Computed values

tetragonal SrHfO3 (I4/mcm) by WC => energy relative to the Pm-3m phase -30.86 meV/atom
Si3Ge2Sn (P3m1), +0.5% biaxial strain in the (0001) plane by PET-MAD-S 1.6 (machine-learned potential) => lowest zone-centre optic mode frequency (negative when imaginary) 57.95 cm^-1
HfV2Si3 (Cmmm) by PET-OMAD-S (machine-learned potential) => heat of formation -0.4 eV/atom
Mn4InAlB4 (Cmmm), +2.25% shear strain between [001] and [100] by PBEsol => density of states N(E) averaged over approximately EF ± 0.2 eV 0.690 states/eV per atom, near-EF spin polarization 13.70 %, largest local spin magnetic moment μ_spin 0.274 Bohr magnetons, strain energy Es 2.485 meV/atom, shear stress 3.700 GPa
beta-Zn2V2O7 (C2/m), uniaxial strain ∥ [100]: -1.2% by MACE-MPA-0+D3(BJ) (machine-learned potential) => volume per atom 12 Å^3/atom [measured: unstrained Zn2V2O7 (C2/m): volume 12.71 Å³/atom (diffraction)]
Li2SO4 (Fddd) by MACE-MPA-0+D3(BJ) (machine-learned potential) => volume per atom 10 Å^3/atom [measured: Li2SO4 (P21/c): volume 11.70 Å³/atom (diffraction)]
Sn3Si2C3 (Pm) by PET-MAD-S 1.6 (machine-learned potential) => heat of formation 0.6 eV/atom
ScGa4Al3N8 (Pm) by PET-OMat-S (machine-learned potential) => heat of formation -1.0 eV/atom
simple cubic Sb, pressurized to 1 GPa by PBEsol => density of states N(E) averaged over approximately EF ± 0.2 eV 0.460 states/eV per atom, mean Fermi speed 16.36 10⁵ m/s
ScZrPd4 (F-43m) by PBEsol => volume per atom 17 Å^3/atom
CoPd2Pt (Cm) by MACE-MPA-0 (machine-learned potential) (remark: without LO-TO splitting) => maximum zone-center phonon frequency (no LO-TO splitting) 209 cm^-1
CoP2O6 (P4_2/mnm) by rSCAN => largest local spin magnetic moment μ_spin 2.634 Bohr magnetons
rutile GeO2 (P4_2/mnm), shear strain of +2.25% between the [100] and [001] directions by GW (G₀W₀@PBEsol) => calculated bandgap 3.7 eV [measured: unstrained GeO2 (rutile, P42/mnm): band gap 4.68 eV (10 K, optical absorption)]
Li2O (Fm-3m), +2.4% biaxial strain in the (110) plane by PET-MAD-S 1.6 (machine-learned potential) (remark: without LO-TO splitting) => maximum zone-center phonon frequency (no LO-TO splitting) 555 cm^-1 [measured: unstrained Li2O (antifluorite, Fm-3m): highest zone-centre phonon 520 cm⁻¹ (powder, Raman spectroscopy)]
SnGeBi4Te8, freestanding sheet, uniaxially strained in-plane by +1%, normal to a shortest lattice vector by LDA (remark: doubtful: the k-points may have missed a band edge, or a crossing of bands) => ionization energy 5.4 eV
CuGaO2 (R3m), (0001) in-plane biaxial strain of +1.5% by PBEsol => density of states N(E) averaged over approximately EF ± 0.2 eV 0.356 states/eV per atom, mean Fermi speed 1.909 10⁵ m/s, strain energy Es 3.746 meV/atom, average in-plane normal stress (+ tensile, − compressive) 3.679 GPa
ordered Zr0.2Ti0.8N (Immm), pressurized to 6 GPa by PBEsol => calculated bandgap 0.0 eV
TiGeSi4N8 (F-43m) by PBEsol (remark: doubtful) => hole effective mass (harmonic mean over directions) 1.227 m0
Ba2MgF6 (P-3m1) by PBE => me* 0.50 m0
matlockite-type SrFBr (P4/nmm), uniaxial strain ∥ [110]: -2% by r2SCAN => strain energy Es 1.611 meV/atom, uniaxial stress (+ tensile, − compressive) -1.110 GPa
CoPt (P63/mmc), no spin by PBEsol => volume per atom 13 Å^3/atom [measured: CoPt (P4/mmm): volume 13.34 Å³/atom (diffraction)]
ordered In0.25Ga0.75N (P-6m2), using the InAl3N4 cell parameters by r2SCAN => hole effective mass (harmonic mean over directions) 0.609 m0
ordered GaP0.5As0.5 (Cm), uniaxial strain ∥ [100]: +1.5% by CHGNet 0.3.0+D3(BJ) (machine-learned potential) => volume per atom 21 Å^3/atom
RbKCr2F8 (Pmmn) by PBE+U => largest local spin magnetic moment μ_spin 2.900 Bohr magnetons